When NiFe in R$\bar{3}$m is calculated with revPBE, the N(E) within ~0.2 eV of E$_{F}$ is 0.973 states/eV per atom, the average v$_{F}$ is 3.325 10⁵ m/s, the spin polarisation in the vicinity of the Fermi level is -67.03 %, the largest atomic spin magnetic moment is 2.701 μ_B and the relative energy E$_{rel}$ (reference: P4/mmm structure) is 72.87 meV per atom. Measurements on NiFe (alloy, Fm-3m) find an ordered moment of 2.6 μB (for Fe, neutron diffuse scattering).
When Hf$_{2}$ZrCr$_{2}$N$_{5}$ in R3m (+0.5% biaxial strain in the (0001) plane) is calculated with PBEsol, the N(E) within ~0.2 eV of E$_{F}$ is 0.315 states/eV per atom, the spin polarisation in the vicinity of the Fermi level is -10.04 %, the largest atomic spin magnetic moment is 2.386 μ_B, the energy relative to the unstrained structure is 0.756 meV per atom and the mean in-plane stress σ$_{∥}$ (positive = tensile) is 2.518 GPa.
We ran MS2 on MoRhIr$_{2}$ in P3m1 (on the lattice of MoRhCo2) and found that its N(E) within ~0.2 eV of E$_{F}$ is 0.702 states/eV per atom and its average v$_{F}$ is 5.475 10⁵ m/s.
We ran vdW-DF on ordered Ta$_{0.25}$Nb$_{0.75}$As$_{0.25}$P$_{0.75}$ in Cm (+1% biaxial strain in the (001) plane) (remark: doubtful) and found that its N(E) within ~0.2 eV of E$_{F}$ is 0.151 states/eV per atom.
When TiNbO$_{4}$ in I$\bar{4}$m2 (+3.6% biaxial strain in the (001) plane, other dimensions held) is calculated with PBE, the N(E) within ~0.2 eV of E$_{F}$ is 0.585 states/eV per atom, the spin polarisation in the vicinity of the Fermi level is 75.97 %, the largest atomic spin magnetic moment is 0.485 μ_B, the energy relative to the unstrained structure is 39.40 meV per atom and the mean in-plane stress σ$_{∥}$ (positive = tensile) is 12.89 GPa.
When CoCuAl$_{2}$ in P4/mmm (-1.5% uniaxial strain along [100]) is calculated with PBE, the N(E) within ~0.2 eV of E$_{F}$ is 0.375 states/eV per atom, the average v$_{F}$ is 5.743 10⁵ m/s, the spin polarisation in the vicinity of the Fermi level is 3.61 %, the largest atomic spin magnetic moment is 0.499 μ_B, the energy relative to the unstrained structure is 1.283 meV per atom and the uniaxial normal stress (compression negative) is -1.883 GPa.
When TaMnB4 in R3m (-2% biaxial strain in the (0001) plane) is calculated with PBE, the N(E) within ~0.2 eV of E$_{F}$ is 0.410 states/eV per atom, the spin polarisation in the vicinity of the Fermi level is 19.48 % and the largest atomic spin magnetic moment is 1.381 μ_B.
When TiWO$_{5}$ in Amm2 is calculated with LDA, the N(E) within ~0.2 eV of E$_{F}$ is 0.089 states/eV per atom.
When CrTiCN in R3m (-1% biaxial strain in the (0001) plane) is calculated with PBEsol, the N(E) within ~0.2 eV of E$_{F}$ is 0.764 states/eV per atom, the average v$_{F}$ is 2.125 10⁵ m/s, the spin polarisation in the vicinity of the Fermi level is 40.24 %, the energy relative to the unstrained structure is 2.148 meV per atom and the mean in-plane stress σ$_{∥}$ (positive = tensile) is -3.717 GPa.
We ran PBEsol on FeAs (iron monoarsenide) in P6$_{3}$/mmc (on the lattice of FeSb) and found that its N(E) within ~0.2 eV of E$_{F}$ is 1.233 states/eV per atom, its average v$_{F}$ is 2.553 10⁵ m/s, its spin polarisation in the vicinity of the Fermi level is -47.11 % and its largest atomic spin magnetic moment is 2.127 μ_B. When unstrained FeAs (MnP type, Pnma) is measured, the ordered moment is 0.5 μB (for Fe, double-helical spin order).
We ran PBE on ordered Cs$_{0.5}$K$_{0.5}$Cr$_{2}$As$_{2}$ in C2/m (at 4 GPa) and found that its N(E) within ~0.2 eV of E$_{F}$ is 0.312 states/eV per atom.
We ran PBE on TlInTe$_{3}$ in R3m and found that its N(E) within ~0.2 eV of E$_{F}$ is 0.499 states/eV per atom.
We ran LDA on NaCl-type lutetium(III) nitride (+1.6% biaxial strain in the (001) plane, other dimensions held) and found that its N(E) within ~0.2 eV of E$_{F}$ is 0.044 states/eV per atom, its energy relative to the unstrained structure is 9.066 meV per atom and its mean in-plane stress σ$_{∥}$ (positive = tensile) is 7.478 GPa.
We ran PBE on SiSeH$_{2}$ in P4/mmm (on the lattice of SiTeH2) and found that its N(E) within ~0.2 eV of E$_{F}$ is 0.445 states/eV per atom.
We ran revTPSS on HfTa2NbSi4 in Pmm2 and found that its N(E) within ~0.2 eV of E$_{F}$ is 0.425 states/eV per atom.
We ran r²SCAN on Fe$_{3}$Cu$_{3}$Sb$_{2}$ in P$\bar{4}$m2 and found that its N(E) within ~0.2 eV of E$_{F}$ is 0.434 states/eV per atom, its spin polarisation in the vicinity of the Fermi level is -32.07 % and its largest atomic spin magnetic moment is 2.995 μ_B.